{"formula": "Mn2CsSbCl8", "sg": "R32", "xc": "r²SCAN+U+rVV10 shifted to the HSE06 gap", "refractive index at 589 nm (E ⊥ c)": 1.95, "nc(589 nm)": 2.03}
{"formula": "Zn3Au2NiZr3", "sg": "P-62m", "xc": "r2SCAN", "number of 4d electrons per zirconium atom in filled states": 3.3, "DOS-weighted average of E − EF over occupied Zr 4d states [eV]": -2.23, "number of 3d electrons per nickel atom in filled states": 8.9, "DOS-weighted average of E − EF over occupied Ni 3d states [eV]": -1.92, "number of 5d electrons per gold atom in filled states": 9.5, "DOS-weighted average of E − EF over occupied Au 5d states [eV]": -5.67}
{"formula": "Sn4Ir6La", "sg": "P-6m2", "xc": "r2SCAN", "La 5d PDOS at EF (states/eV/La atom)": 0.33, "La 4f PDOS at EF (states/eV/La atom)": 0.056, "Ir 5d PDOS at EF (states/eV/Ir atom)": 0.48, "Sn 5s PDOS at EF (states/eV/Sn atom)": 0.047, "Sn 5p PDOS at EF (states/eV/Sn atom)": 0.12}
{"formula": "SrKRbCl4", "sg": "I4mm", "xc": "r²SCAN+rVV10", "effective mass of conduction electrons within the a–b plane [mₑ]": 0.47, "effective mass of electrons along the crystallographic c axis [mₑ]": 0.51}
{"formula": "Al2La3Ba", "sg": "Pmc21", "xc": "r2SCAN", "interband imaginary permittivity ε″ at 0.5 eV": 54, "interband imaginary permittivity ε″ at 0.75 eV": 49, "interband imaginary permittivity ε″ at 1 eV": 43, "interband imaginary permittivity ε″ at 1.25 eV": 36, "interband imaginary permittivity ε″ at 1.5 eV": 29, "interband imaginary permittivity ε″ at 2 eV": 23}
{"formula": "SnBaS2", "sg": "Pmn21", "experimental value": "SnBaS2 (P21/c): volume 28.57 Å³/atom (diffraction)", "xc": "r²SCAN+rVV10", "atomic volume [Å^3/atom]": 28.5}
{"formula": "CaLa3Ir", "sg": "P21", "xc": "r2SCAN", "calculated band gap with SOC [eV]": 0.00}
{"formula": "MgZnAl4", "sg": "Pmmm", "xc": "r2SCAN", "abs. cross section per particle volume (small sphere in water, 400–700 nm) [μm²/μm³]": 3.9, "abs. cross section per particle volume (small sphere in water, 700–1350 nm) [μm²/μm³]": 1.2}
{"formula": "IrCa4O6", "sg": "R-3c", "xc": "r2SCAN", "bulk modulus B [GPa]": 121}
{"formula": "In3ZnBa2", "sg": "Cm", "xc": "r2SCAN", "rigidity modulus [GPa]": 22.6, "modulus of elasticity [GPa]": 55.4, "Poisson coefficient": 0.23, "crystallographic density Dx [g/cm^3]": 6.11, "bulk modulus under hydrostatic loading [GPa]": 33.1, "AU": 0.62}
{"formula": "NaZnCo2F8", "sg": "Cmmm", "xc": "HSE06", "calculated minimum direct band gap [eV]": 0.57}
{"formula": "C13H20O7", "sg": "P21", "xc": "r²SCAN+rVV10", "hole effective mass along b [mₑ]": 22, "hole effective mass along [10−1] [mₑ]": 33}